Simulation summary

rhombohedral BiFeO3 (R3c, rhombohedral), at 4 GPa
functional: DFT-PBE
magnetic moment: 0.0 μB per atom
observed: BiFeO3 (perovskite): saturation moment per atom 0.01 μB (in a saturating field, 5 K, weak ferromagnetism of canted antiferromagnet, epitaxial film, SQUID magnetometry)

hexagonal TiTaAlC (P-6m2, hexagonal)
functional: DFT-PBE
DOS within ~0.4 eV of E_F: 0.352 states/eV per atom
energy relative to the P-3m1 ordering with 0% unlike pairs: 4.419 meV atom⁻¹

cubic perovskite SrRuO3
functional: WC
DOS within ~0.2 eV of E_F: 0.594 states/eV per atom
spin polarization ratio near the Fermi energy: 8.12 %
largest single-site spin moment (m_max): 0.838 μ_B
observed: SrRuO3 (Pnma): ordered moment 1.4 μB (for Ru, neutron powder diffraction)

trigonal ZrS2 (P-3m1, trigonal), -1.5% biaxial strain in the (0001) plane
functional: PBE+D3(BJ)
reciprocal of the direction-averaged inverse hole effective mass: 0.596 mₑ
E_strained − E_unstrained: 5.241 meV atom⁻¹
mean in-plane normal stress in the tension-positive convention: -2.549 GPa

tetragonal TiVO4 (I-4m2, tetragonal)
functional: PW91
remark: doubtful: it includes the strain energy of another functional's geometry
E_f: -2.7 eV/atom

L10 NiFe, +1% uniaxial strain along [100]
functional: DFT-PBEsol
magnetic moment: 1.6 μB per atom
observed: unstrained Fe0.5Ni0.5 (alloy, Fm-3m): saturation moment per atom 1.56 μB (single crystal, 300 K, disordered, volume magnetization)

ReMn2Cu3Al6 (C2/m)
functional: DFT (LDA)
DOS within ~0.4 eV of E_F: 0.566 states/eV per atom
spin polarization ratio near the Fermi energy: -29.45 %
largest single-site spin moment (m_max): 2.170 μ_B

vacancy-ordered double perovskite K2TiCl6, +1.6% uniaxial strain along [110], other dimensions held
functional: DFT-PBEsol
E_strained − E_unstrained: 0.235 meV atom⁻¹
uniaxial stress (tension positive): 0.392 GPa

La2ScAlO6 (P4/mmm)
functional: rev-vdW-DF2
conduction-band effective mass: 0.63 mₑ

orthorhombic CrMo2CN2 (Imm2, orthorhombic)
functional: DFT-PBEsol
magnetic moment: 0.4 μB per atom

tetragonal MnNi6Al (P4/mmm, tetragonal)
functional: DFT-PBE
volume per atom: 11 Å^3/atom

orthorhombic PtNiSi2 (Pmc2_1, orthorhombic), -0.8% biaxial strain in the (100) plane
functional: DFT-PBE
DOS within ~0.2 eV of E_F: 0.241 states/eV per atom
E_strained − E_unstrained: 1.320 meV atom⁻¹
mean in-plane normal stress in the tension-positive convention: -1.843 GPa

hexagonal Th5Sb3 (P6_3/mcm, hexagonal)
functional: DFT-r2SCAN
volumetric mass density: 10.28 g/cm³
mean nearest-neighbour distance: 3.193 angstrom
lattice parameter along the a axis: 9.407 angstrom
unit-cell parameter c: 6.433 angstrom
average of the 11 shortest interatomic distances from the Sb site: 3.429 angstrom

monoclinic Bi2TaSbO8 (Cm, monoclinic), +1.5% biaxial strain in the (010) plane
functional: DFT-PBEsol
theoretical E_g: 2.8 eV

trigonal MgIn2HfO6 (P-3m1, trigonal), +2.25% uniaxial strain along [11-20], other dimensions held
functional: HSE06@PBE
theoretical E_g: 2.9 eV

hexagonal Sr (P6_3/mmc, hexagonal)
functional: DFT-PBEsol
volume per atom: 52 Å^3/atom
observed: Sr (Fm-3m): volume 56.32 Å³/atom (diffraction)

orthorhombic FeCoNi2 (Pmm2, orthorhombic)
functional: PET-OMat-S (machine-learned potential)
Hill-averaged shear modulus G_H: 92.21 GPa
isotropic Young's modulus in the Voigt–Reuss–Hill (VRH) scheme: 235.6 GPa

tetragonal FeCu3Co4Mn4Ni4 (I4mm, tetragonal), at 2.5 GPa
functional: DFT-PBE
volume per atom: 11 Å^3/atom

Li2SbPO6 (R-3)
functional: DFT (LDA)
conduction-band effective mass: 0.66 mₑ

hexagonal AgAlO2 (P6_3/mmc, hexagonal), at 8 GPa
functional: PBE+D2
remark: doubtful: it includes the strain energy of another functional's geometry
ΔH relative to I4mm: -948.9 meV atom⁻¹

IrRuCl6, sheet, -1% uniaxial strain along a shortest lattice vector
functional: PW91
DOS within ~0.2 eV of E_F: 0.851 states/eV per atom
spin polarization ratio near the Fermi energy: -92.98 %
largest single-site spin moment (m_max): 0.682 μ_B

SiGeO4 (Cmmm), -2.25% biaxial strain in the (001) plane, other dimensions held
functional: HSE06@PBE
theoretical minimum direct band gap: 5.683 eV

orthorhombic Na4Pd3AuPb4 (C222, orthorhombic)
functional: DFT-PBE
remark: doubtful: it includes the strain energy of another functional's geometry
E_f: -0.3 eV/atom

orthorhombic Ta2O5 (Pmm2, orthorhombic), +0.75% shear strain between [001] and [100]
functional: DFT-r2SCAN
reciprocal of the direction-averaged inverse hole effective mass: 1.812 mₑ
E_strained − E_unstrained: 0.169 meV atom⁻¹
shear component of the stress tensor: 0.573 GPa